[r2SCAN] sodium magnesium fluoride (#62): formation energy = -3.51 eV/atom; vs experimental value: formation enthalpy = -1716 kJ/mol (298 K)
[r2SCAN+rVV10] Rb3W2Br9 (#160): formation energy = -1.19 eV/atom
[r2SCAN+rVV10] KNiBrCl2 (#123): formation energy = -1.42 eV/atom
[r2SCAN+rVV10] WAsTe (#166): formation energy = -0.05 eV/atom
[r2SCAN] BaHgSnTe4 (#82): formation energy = -0.74 eV/atom
[PBEsol] Bi2GeTe4 (#166): formation energy = -0.18 eV/atom; vs experimental value: formation enthalpy = -114 kJ/mol, or -0.169 eV/atom
[r2SCAN+rVV10] cesium plutonyl chloride (#12): formation energy = -2.38 eV/atom
[r2SCAN+rVV10] Ac2ThTe4 (I-42d): formation energy = -1.63 eV/atom
[r2SCAN] U2NiC2 (#139): formation energy = -0.28 eV/atom
[r2SCAN] Mg2InSbN4 (#31): formation energy = -0.45 eV/atom
[r2SCAN] CsHg4Sb3 (#123): formation energy = -0.13 eV/atom
[r2SCAN0] CsKZrF6 (#216): formation energy = -3.75 eV/atom
[HSEsol] FrLuSiS4 (P212121): formation energy = -1.56 eV/atom
[r2SCAN+rVV10] LaCoI (#164): formation energy = -0.83 eV/atom
[vdW-DF-cx] TiAs2Se2S3 (#5): formation energy = -0.52 eV/atom
[r2SCAN] ScNiP (#187): formation energy = -1.26 eV/atom